rhombohedral HfZrWMo₃ (R3m, No. 160), Ta at the Mo position (Ta_Mo), 1 out of 12 by RPBE (remark: doubtful: it includes the strain energy of another functional's geometry) => substitution energy 0.04 eV
tetragonal Pd₅TlAs (P4/mmm, No. 123), neutral vacancy on the Tl sublattice (V_Tl), 28-atom simulation cell, with respect to the elemental phases by DFT-LDA (remark: doubtful: it includes the strain energy of another functional's geometry) => formation energy 3.40 eV
cubic ZnNiCr₄Se₈ (F4̄3m, No. 216) by GGA-PBE (remark: doubtful) => formation energy -0.51 eV/atom
MnS (I-4m2), Ga substituting for Mn, 1 in 16 by PET-OMat-S (machine-learned potential) (remark: doubtful) => substitution energy -0.22 eV
monoclinic Hf₃Ti₃C₂N₄ (Cm, No. 8) by r2SCAN meta-GGA => lattice constant a 10.40 Å, lattice constant b 3.134 Å, lattice constant c 8.888 Å
TiSSe (P-3m1), sheet, 4 layers by PBE+D3(BJ) => mean distance to the nearest neighbour 2.468 Å, height between the outermost atoms 21.23 Å, mean spacing of the layers 6.005 Å
SnGeS2Se2 (Pm), sheet, 2 layers by PBE+D3(BJ) (remark: doubtful) => electron affinity 5.91 eV
(112̄0)-oriented trigonal InAl₂BP₄ surface (P3m1, No. 156), d_slab = 7.5 Å by PBE0@PBE => ionization energy 6.03 eV
orthorhombic TiGeO₄ (Cmmm, No. 65) by r2SCAN meta-GGA (remark: doubtful: it includes the strain energy of another functional's geometry) => formation energy -2.59 eV/atom
cubic AlAs by HSE06 hybrid DFT => calculated widest gap near the Fermi level 2.491 eV, calculated gap between filled and empty levels 2.491 eV; vs lab value: band gap 2.16 eV (298 K)
Ge2N2O (Cmc21), (010) surface, 8.7 Å film by DFT-LDA => calculated smallest direct gap 1.823 eV
GaSc2AlB2N6 (Cm) by GGA-PBE => highest zone-centre vibration of the computed cell 1066 cm⁻¹
monoclinic GaTaTe₄ (P2/m, No. 10), sheet, 1-layer by PBE+D3(BJ) => density of states within about 0.2 eV of the Fermi level 0.386 states/eV per atom
orthorhombic Al₄GeSiS₁₀ (Pmn2₁, No. 31), neutral vacancy on the S sublattice (V_S) (site 4 of 8), 32-atom simulation cell, with respect to the elemental phases by MACE-MPA-0 (machine-learned potential) => formation energy 0.85 eV
TiSi, (010) film, ca. 8 Å thick, outermost titanium exchanged for zirconium by LDA+SOC => density of states within about 0.2 eV of the Fermi level 0.647 states/eV per atom
monoclinic ZrTiO₄ (Pc, No. 7) by DFT-LDA => calculated band gap 2.81 eV; vs lab value: ZrTiO4 (alloy, Pbcn): band gap 3.65 eV (diffuse reflectance at room temperature)
(001)-oriented rutile SnO₂ surface, d_slab = 6.4 Å by HSE06@PBE => electron affinity 5.92 eV; vs lab value: SnO2 (P42/mnm): electron affinity 4.3 eV
orthorhombic Na₂BaCdSb₂ (Pmc2₁, No. 26) by GGA-PBEsol => volume 30.4 Å³/atom
(010)-oriented orthorhombic Li₂SbNbO₆ surface (Amm2, No. 38), d_slab = 13.3 Å by PW91 => calculated band gap 1.54 eV
4H-SnS2 (P63mc), P substituting for S (site 2 of 2), 1 in 16 by optB88-vdW (remark: doubtful: it includes the strain energy of another functional's geometry) => substitution energy 2.15 eV
hexagonal SiGeO₄ (P6₃, No. 173) by GGA-PBE => formation energy -2.15 eV/atom
(101̄0)-oriented C14 Laves phase ZrRe₂ surface, d_slab = 4.6 Å by r2SCAN meta-GGA (remark: doubtful: it includes the strain energy of another functional's geometry) => surface energy 3.08 J/m2
(100)-oriented orthorhombic MgZn₂Te₃ surface (Imm2, No. 44), d_slab = 4.4 Å by r2SCAN meta-GGA => ionization energy 5.80 eV
In2SeS (Cm), sheet, 1 layer by PBE+D3(BJ) (remark: doubtful) => electron affinity 4.39 eV
orthorhombic SnSi₃Ge₄ (Amm2, No. 38) by MACE-MPA-0 (machine-learned potential) => volume 23.4 Å³/atom
trigonal Si₃CGe₂ (P3m1, No. 156), B at the C position (B_C), (0001) biaxial strain ε∥ = +2.25% (ordered-cell indexing), 1 of 4 sublattice sites by GGA-PBEsol => lattice constant a 3.724 Å, lattice constant c 9.080 Å, mean distance from the doped site to its nearest neighbour 1.990 Å, change in volume per atom 0.953 %
orthorhombic Ga₃As₂Sb (Imm2, No. 44) by GGA-PBEsol => lattice constant a 4.130 Å, lattice constant b 12.37 Å, lattice constant c 5.819 Å
(0001)-oriented β-Si₃N₄ surface (P6₃/m, No. 176), d_slab = 7.3 Å by r2SCAN meta-GGA (remark: doubtful: it includes the strain energy of another functional's geometry) => surface energy 3.00 J/m2; vs lab value: Si3N4 (phase not stated): mean surface energy 1.8 J/m² (clean powder surface)
tetragonal HfSnO₄ (P4̄2₁m, No. 113), neutral vacancy on the Hf sublattice (V_Hf), supercell size: 48 atoms by GGA-PBEsol => calculated widest gap near the Fermi level 2.520 eV, calculated gap between filled and empty levels 0.000 eV
monoclinic TiVS₄ (P2/m, No. 10) by DFT-LDA => density of states within about 0.2 eV of the Fermi level 0.583 states/eV per atom
monoclinic Ir₂PtAl₄ (C2/m, No. 12) by GGA-PBE => mean distance from Ir to its 8 nearest neighbours 2.604 Å, mean distance from Pt to its 8 nearest neighbours 2.624 Å
monoclinic WMoC (P2₁/c, No. 14) by GGA-PBEsol => volume 12.2 Å³/atom